Computed values

* CsPbPuS3 (P21/m): r2SCAN+rVV10 net spin moment 0.83 μ_B/atom
* O3-NaTiS2 (R-3m): r2SCAN meta-GGA net spin moment 0.00 μ_B/atom
* Heusler Ni2MnSb (Fm-3m): r2SCAN meta-GGA net spin moment 1.08 μ_B/atom [experiment: saturation moment per atom 0.88 μB (L21, spontaneous magnetisation at 4.2 or 5 K)]
* Hg2NpO4 (P-1): r2SCAN+rVV10 net spin moment 0.00 μ_B/atom
* AgCu2O2(SO4)2 (C2/m): r2SCAN meta-GGA net spin moment 0.07 μ_B/atom
* Mg4NiO5 (C2/m): r2SCAN+U net spin moment 0.20 μ_B/atom
* CeAgAu (P-6m2): r2SCAN meta-GGA net spin moment 0.46 μ_B/atom
* BaIrF6 (R-3): r2SCAN meta-GGA net spin moment 0.12 μ_B/atom
* Ca2NiN2 (I4/mmm): r2SCAN meta-GGA net spin moment 0.00 μ_B/atom
* hexagonal BaFeO3: r2SCAN+U net spin moment 0.00 μ_B/atom [experiment: BaFeO3 (cubic perovskite, Pm-3m): saturation moment per atom 0.7 μB (powder, in a saturating field, magnetisation)]
* Mn4Sb3As (P-6m2): r2SCAN meta-GGA net spin moment 1.87 μ_B/atom
* α-TiO (C2/m): r2SCAN meta-GGA net spin moment 0.00 μ_B/atom
* Fe2GeO4 (I41/a): r2SCAN+U net spin moment 0.00 μ_B/atom
* Ba4YMn3O12 (R-3m): r2SCAN meta-GGA net spin moment 0.00 μ_B/atom
* CuP2O6 (C2/c): r2SCAN meta-GGA net spin moment 0.00 μ_B/atom
* Ca2NiNbO6 (P21/m): r2SCAN meta-GGA net spin moment 0.00 μ_B/atom
* CaCu3Sn4O12 (Im-3): r2SCAN meta-GGA net spin moment 0.15 μ_B/atom
* infinite-layer CaCuO2: r2SCAN meta-GGA net spin moment 0.00 μ_B/atom
* Sr6ZnN (C2/m): r2SCAN+rVV10 net spin moment 0.13 μ_B/atom
* Ba2Ni3 (P-3m1): r2SCAN+rVV10 net spin moment 0.09 μ_B/atom
* Ca2CrNbO6 (P21/c): r2SCAN+U net spin moment 0.00 μ_B/atom
* UReC2 (Pnma): r2SCAN meta-GGA net spin moment 0.28 μ_B/atom
* CrH2P3O10·2H2O (P2/c): r2SCAN+U+rVV10 net spin moment 0.14 μ_B/atom
* MnB4 (Pnnm): r2SCAN meta-GGA net spin moment 0.00 μ_B/atom
* Co3Bi2S2 (C2/m): r2SCAN+rVV10 net spin moment 0.00 μ_B/atom
* La2Co3 (P-3m1): r2SCAN+rVV10 net spin moment 1.27 μ_B/atom
* BaLa4Cu4FeO13 (P4/m): r2SCAN+U net spin moment 0.00 μ_B/atom
* Ni2CoSe4 (C2/m): r2SCAN meta-GGA net spin moment 0.00 μ_B/atom
* Mg3VCl8 (R-3m): r2SCAN+U+rVV10 net spin moment 0.00 μ_B/atom
* La4N3 (R-3m): r2SCAN+rVV10 net spin moment 0.07 μ_B/atom
* CaNi2O3(O2) (Pmmn): r2SCAN meta-GGA net spin moment 0.00 μ_B/atom
* CaCu3Co4O12 (Im-3): r2SCAN+U net spin moment 0.02 μ_B/atom